Formula & Space group & Theory & Remark & Cell volume per atom [Å^3/atom] & lab value \\
\hline
orthorhombic GaTaO4 & Cmc21, no. 36 & SevenNet-0 (machine-learned potential) & - & 13.0 & - \\
cubic ordered Zn0.5Cd0.5Al2O4 & F-43m, no. 216 & LDA & - & 9.7 & - \\
orthorhombic Zr4CN3 & Cmmm, no. 65 & r²SCAN & - & 12.3 & - \\
LiNbO3-type MgSiO3 & - & GGA-PBE & - & 8.6 & MgSiO3 (Pbca): volume = 10.39 Å³/atom (diffraction) \\
GaP & - & PET-OMat-S (machine-learned potential) & - & 20.9 & volume = 20.24 Å³/atom (diffraction) \\
rhombohedral CaMgS2 & R-3m, no. 166 & MACE-MPA-0 (machine-learned potential) & - & 20.5 & - \\
Ag & - & GGA-PBEsol & - & 16.6 & volume = 16.87 Å³/atom (diffraction) \\
monoclinic YSc5N6 & C2/m, no. 12 & MACE-MPA-0 (machine-learned potential) & - & 12.1 & - \\
fcc Co & - & GGA-PBEsol & - & 10.4 & volume = 11.13 Å³/atom (291 K, diffraction) \\
orthorhombic Ta3CN2 & Amm2, no. 38 & PET-MAD-S 1.6 (machine-learned potential) & - & 11.7 & - \\
TiSi & Fm-3m & PET-OMAD-S (machine-learned potential) & - & 15.9 & - \\
monoclinic ordered Cs0.25Rb0.75AsO2 & Pm, no. 6 & r²SCAN & - & 20.6 & - \\
WNbV2O8 & Pmmm & MACE-MPA-0 (machine-learned potential) & doubtful: it relaxed to a cell whose proportions differ from the given one's by over 8% & 11.6 & - \\
monoclinic ordered HgSe0.25Te0.5S0.25 & Pm, no. 6 & PET-OMat-S (machine-learned potential) & - & 32.7 & - \\
GaAl3P4 & Cc & r²SCAN & - & 20.4 & - \\
tetragonal TiAu4 & I4/m, no. 87 & GGA-PBEsol & - & 16.7 & - \\